Simulation summary

Within HSE06@PBE, wurtzite AlN (ε_biax = +0.5% in the (0001) plane) is found to have a calculated Eg (direct) of 5.415 eV. When unstrained AlN (adamantine, P63mc) is measured, the band gap is 6.2 eV (300 K).
tetragonal GeO2 (initial symmetry Pnnm) was studied in rigid-ion Morse (force field), where its average volume per atom equals 9.4 Å^3/atom. Experiment gives it a volume of 9.23 Å³/atom (diffraction).
CdZn2S3 [I-4m2, No. 119] was studied in PBEsol, where its bulk modulus K equals 72 GPa.
Within HSE06@PBE, β-cristobalite SiO2 [I-42d] (at 8 GPa) is found to have a calculated Eg (direct) of 8.679 eV. As measured, SiO2 (P42/mnm) at ambient pressure has an optical gap of 8.75 eV (single crystal, 290 K, optical absorption threshold).
Within MACE-MPA-0 (machine-learned potential), ZnTe [F-43m] (-0.5% biaxial strain in the (110) plane) is found to have a strain energy Es of 0.401 meV atom⁻¹ and a mean in-plane stress (negative in compression) of -0.433 GPa.
antifluorite Mg2Si was studied in HSEsol, where its calculated Eg (direct) equals 2.566 eV. In the lab, it shows a smallest direct gap of 2.17 eV.
L12 Ag3Au was studied in BLYP, where its calculated band gap Eg equals 0.00 eV.
Within PBEsol, CSi7 [P-4m2, No. 115] is found to have a θD from elastic constants of 655.1 K.
Within PBEsol, B2 TiAl [Pm-3m, No. 221] (at the lattice parameters of TiMo) is found to have a mean distance to the closest neighbouring atom of 2.708 Å and an average distance from the Al site to its 8 nearest neighbors of 2.708 Å.
Within PBEsol, ZrNbSi2 [R-3m, No. 166] is found to have a single-crystal elastic constant C13 of 121.7 GPa, a single-crystal elastic constant C33 of 176.8 GPa, a single-crystal elastic constant C44 of 108.4 GPa, a polarization-averaged intraband plasma energy of 3.614 eV, a basal-plane Drude plasma energy ħω_p of 3.890 eV and an intraband plasma frequency ωp (E ∥ c) of 2.988 eV.
Within MACE-MPA-0 (machine-learned potential), SrGa4 [I4/mmm, No. 139] is found to have an enthalpy of formation of -0.43 eV atom⁻¹.
Na3As-type Li3P (ε_biax = +2% in the (0001) plane) was studied in PBEsol, where its calculated band gap Eg equals 0.69 eV.
Within optB88-vdW, graphite (C) [P63/mmc, No. 194] (ε_biax = +0.5% in the (0001) plane) is found to have an average volume per atom of 8.9 Å^3/atom. Measurements on unstrained C (P63/mmc) find a volume of 8.82 Å³/atom (diffraction).
Within PBE, antifluorite Li2Te ([111] axis strained uniaxially by +2.4%) is found to have a hole effective mass mh* harmonically averaged over directions of 0.478 m_0, a strain energy Es of 1.866 meV atom⁻¹ and a tension-positive uniaxial stress of 1.146 GPa.
Within PET-OMAD-S (machine-learned potential), hcp Re [P63/mmc, No. 194] (ε_biax = +2.4% in the (0001) plane) is found to have an average volume per atom of 14.9 Å^3/atom. Experimentally, unstrained Re (P63/mmc) has a volume of 14.71 Å³/atom (diffraction).
scheelite-type BaWO4 was studied in LDA, where its average volume per atom equals 15.8 Å^3/atom.
Within PBEsol, Ag [Fm-3m, No. 225] (at 10 GPa) is found to have an electron-phonon coupling constant λ of 0.100 and an electronic MFP λe (T = 300 K) of 63.51 nm. When Ag (Fm-3m) at ambient pressure is measured, the electron–phonon coupling constant is 0.1 (empirical, from tunnelling, Tc and specific heat).
scheelite-type SrMoO4 [I41/a] was studied in PET-OMAD-S (machine-learned potential), where its average volume per atom equals 14.4 Å^3/atom. Experimentally, it has a volume of 14.64 Å³/atom (298 K, diffraction).
hexagonal close-packed Os was studied in PBEsol+SOC, where its density of states N(E) averaged over approximately EF ± 0.2 eV equals 0.608 states/eV per atom and its ⟨vF⟩ equals 7.563 10⁵ m/s.
Within PET-OMat-S (machine-learned potential), V [Im-3m] (+1% uniaxial strain along [001]) is found to have an average volume per atom of 13.5 Å^3/atom. Measurements on unstrained V (Im-3m) find a volume of 13.83 Å³/atom (diffraction).
Within r2SCAN, ordered Si0.5Ge0.5 [P-6m2, No. 187] (ε_biax = -3.6% in the (10-10) plane) is found to have an average volume per atom of 20.1 Å^3/atom.
Within r2SCAN, Pt [Fm-3m, No. 225] is found to have a θD from elastic constants of 213.0 K. As measured, Pt (Fm-3m) has a Debye temperature of 230 K (approximate value).
Within PBEsol, BaMg2SbAs [C2/m, No. 12] is found to have a bulk modulus K of 44 GPa.
Within AM05, hcp Hf (ε_biax = -2% in the (0001) plane) is found to have a density of states N(E) averaged over approximately EF ± 0.2 eV of 0.819 states/eV per atom, a ⟨vF⟩ of 3.774 10⁵ m/s, a strain energy Es of 12.62 meV atom⁻¹ and a mean in-plane stress (negative in compression) of -4.630 GPa.